Simulation summary

In experiments on NiYSb (F-43m) at ambient pressure, the volume is 20.96 Å³/atom (diffraction). rSCAN gives NiYSb [F-43m] (under an applied pressure of 3 GPa) a cell volume per atom of 20 Å³ per atom. In experiments on SiO2 (P3221), the volume is 12.56 Å³/atom (diffraction). PET-OMAD-S (machine-learned potential) predicts that beta-cristobalite SiO2 [I-42d] has a cell volume per atom of 15 Å³ per atom. vdW-DF2 gives NiZrGe half-Heusler a cell volume per atom of 18 Å³ per atom. Measurements on unstrained Ca2PI (R-3m) find a volume of 29.75 Å³/atom (diffraction). PBEsol predicts that Ca2PI [R-3m] (-2.4% biaxial strain in the (11-20) plane) has a cell volume per atom of 28 Å³ per atom. Measurements on SiC (24-layer polytype, R3m) find a volume of 10.37 Å³/atom (diffraction). GFN1-xTB (tight binding) predicts that SiC [P-6m2] has a cell volume per atom of 10 Å³ per atom. rSCAN gives InBP2 [P-4m2] a cell volume per atom of 18 Å³ per atom. Experimentally, AuCs (Pm-3m) has a volume of 38.60 Å³/atom (293 K, diffraction). SevenNet-0+D3(BJ) (machine-learned potential) gives AuCs [Pm-3m] a cell volume per atom of 39 Å³ per atom. When unstrained Pt (Fm-3m) is measured, the volume is 15.09 Å³/atom (diffraction). r2SCAN gives Pt [Fm-3m] ((001) in-plane biaxial strain of -1.2%) a cell volume per atom of 15 Å³ per atom. Measurements on HgTe (F-43m) at ambient pressure find a volume of 33.70 Å³/atom (diffraction). optB88-vdW gives cubic HgTe [F-43m] (under an applied pressure of 4 GPa) a cell volume per atom of 33 Å³ per atom. As measured, CdTe (F-43m) at ambient pressure has a volume of 34.01 Å³/atom (diffraction). LDA gives wurtzite CdTe [P63mc] (at 3 GPa) a cell volume per atom of 31 Å³ per atom. LDA predicts that NbTiCN [R3m] has a cell volume per atom of 10 Å³ per atom. In the lab, unstrained CaC2 (P-1) shows a volume of 16.32 Å³/atom (diffraction). PET-OMAD-S (machine-learned potential) gives CaC2-I ([110] axis strained uniaxially by +1.5%) a cell volume per atom of 16 Å³ per atom. PBEsol gives W3Ti [P4/mmm] a cell volume per atom of 16 Å³ per atom. LDA predicts that β-AlCo has a cell volume per atom of 11 Å³ per atom. When YNaS2 (R-3m) at ambient pressure is measured, the volume is 22.49 Å³/atom (302 K, diffraction). PET-OMAD-S (machine-learned potential) gives YNaS2 [R-3m] (under an applied pressure of 1 GPa) a cell volume per atom of 22 Å³ per atom. In the lab, CsCl (Fm-3m) shows a volume of 43.24 Å³/atom (diffraction). PBEsol predicts that rock-salt CsCl [Fm-3m] has a cell volume per atom of 41 Å³ per atom.